At the GFN1-xTB (tight binding) level, rhombohedral tin germanide SnGe₄ (R3m) (uniaxially strained by +1.6% along [0001]) shows a strain energy E_s of 1.723 meV per atom and a stress along the uniaxial loading direction (positive for tension) of 1.268 GPa.

At the LDA level, rhombohedral sodium zinc chloride NaZnCl₃ (R3̄) shows a CBM effective mass of 0.36 m0.

According to PBEsol+D3(BJ), SO2 (Aea2) has a cell volume per atom of 17 Å³ per atom. In the lab, SO2 (Aea2) shows a volume of 18.45 Å³/atom (143 K, diffraction).

According to HSE06, monoclinic Sc-Ti-Ir compound Sc₂TiIr₃ (P2/m) has a cell volume per atom of 16 Å³ per atom.

According to HSEsol+SOC, Co2AlGe2 (P-3m1) (+2% biaxial strain in the (0001) plane, other dimensions held) has a calculated band gap of 0.0 eV.

At the PET-OMat-S (machine-learned potential) level, GeSi3C4 (P-4m2) (-1.5% uniaxial strain along [001]) shows a cell volume per atom of 11 Å³ per atom.

At the HSE06 level, orthorhombic Zr-Pd-Li compound ZrPdLi (Fmm2) shows an electronic DOS in a window of about ±0.4 eV centered on the Fermi energy of 0.465 states/eV per atom.

At the r2SCAN level, Au (R-3m) (remark: doubtful) shows an E − E_fcc of -0.17 meV per atom.